DFT results

With SevenNet-l3i5 (machine-learned potential), we obtain for Nb4AsP3 (Pmm2) (+1.5% uniaxial strain along [010]) a strain energy per atom of 2.275 meV per atom and a uniaxial normal stress (compression negative) of 2.916 GPa. Calculations on WMn (Pm-3m, #221) with PBEsol (remark: not the ground state; doubtful) yield a net magnetization of 0.28 Bohr magnetons per atom. Calculations on GaCdInO4 (R3m) with PBE yield an atomic volume of 13.2 Å³/atom. With r2SCAN, we obtain for Li2TaNbO6 (R3) (at 8 GPa) a total (electronic + ionic) dielectric constant of 33.3. Calculations on NiCu2 (Fm-3m) with vdW-DF2 yield an atomic volume of 14.7 Å³/atom. Calculations on WMoS3O (Imma, #74) with PBEsol yield a calculated VBM–CBM gap of 0.00 eV. With PBEsol, we obtain for Ta2Nb4AsP5 (Cm, #8) (uniaxial [010] strain of +1%) an atomic volume of 15.8 Å³/atom. Calculations on SnGeSi6O16 (C2) (+1% biaxial strain in the (010) plane) with PBE yield a direction-averaged hole mass mh (harmonic mean) of 3.323 m_0. Calculations on TiMo3Co8 (P-4m2, #115) with r2SCAN (remark: doubtful) yield an atomic volume of 12.5 Å³/atom. Calculations on B5P3As2 (R3m, #160) (+3% isotropic strain within the (0001) plane) with GFN1-xTB (tight binding) yield a conduction-band effective mass of 0.46 m_0. Calculations on Pb3SnSeTe3 (P4/mmm) (-1% uniaxial strain along [110]) with GFN1-xTB (tight binding) yield a strain energy per atom of 2.897 meV per atom and a uniaxial normal stress (compression negative) of -3.371 GPa. With PBEsol, we obtain for CrB-type CaSi (Cmcm) a near-Fermi-level density of states (DOS, window half-width ≈ 0.2 eV) of 0.464 states/eV per atom and an average Fermi velocity of 3.730 10⁵ m/s. With PBE, we obtain for Sr2ZnWO6 (Fm-3m) (at 2 GPa) a lowest ω_opt(Γ) (< 0 if imaginary) of -143.2 cm^-1. Calculations on Cd3HgSe2Te2 (Pmm2) (-3% biaxial strain in the (001) plane) with PBE+D3 yield a strain energy per atom of 6.191 meV per atom and an average of the two in-plane principal stresses (tension taken as positive) of -1.103 GPa. With HSEsol, we obtain for SiGe (Pm, #6) (-3% [001] uniaxial strain, lateral dimensions fixed) a calculated VBM–CBM gap of 0.60 eV. In the lab, Si0.5Ge0.5 (alloy, amorphous) shows an optical gap of 1.43 eV (film, hydrogenated a-Si,Ge:H, about 50 at.% Ge, magnetron sputtered, Tauc plot). With PBEsol, we obtain for Zn2STe (R3m, #160) (remark: doubtful: the gap is so narrow that the bands may be inverted) a conduction-band effective mass of 0.11 m_0. Calculations on huebnerite manganese(II) tungstate with r²SCAN+rVV10 yield a calculated VBM–CBM gap of 1.15 eV. Calculations on MoSSe (P-3m1, #164) with PBE (remark: doubtful: the gap is so narrow that the bands may be crossed or inverted) yield a calculated VBM–CBM gap of 0.05 eV. Experiment gives MoSSe (P3m1) an optical gap of 1.78 eV (film, 1 layer, 0 K, photoluminescence of the neutral exciton). Calculations on sodium bismuthate(V) (R3c, #161) (starting from the monoclinic Cc structure) with LDA yield an E_f of -1.19 eV per atom. With PBE, we obtain for Sn5Ge3Si2 (Cm, #8) (+1% biaxial (001) strain at constant perpendicular cell length) a strain energy per atom of 1.846 meV per atom and an average of the two in-plane principal stresses (tension taken as positive) of 1.116 GPa. With PET-OMat-S (machine-learned potential), we obtain for W2MoO9 (Cmmm, #65) (remark: without LO-TO splitting) a maximum zone-center phonon frequency (no LO-TO splitting) of 934 cm^-1. With PBEsol, we obtain for K4CuCrS4 (I222, #23) (+2% biaxial (001) strain at constant perpendicular cell length) a calculated VBM–CBM gap of 0.00 eV. With PET-OMat-S (machine-learned potential), we obtain for Ta3CN2 (Amm2, #38) (uniaxial [100] strain of +2.4%) an atomic volume of 11.9 Å³/atom. With PBE, we obtain for SnGe2SiO8 (Pmmm, #47) (uniaxial [010] strain of -1%) a cell length a of 2.957 Å, a length of lattice vector b of 6.275 Å, a unit cell dimension c of 6.447 Å, a calculated density of 5.830 g/cc, an average nearest-neighbour interatomic distance of 1.876 Å and a shortest Si–neighbor distance in the first coordination shell of 1.761 Å.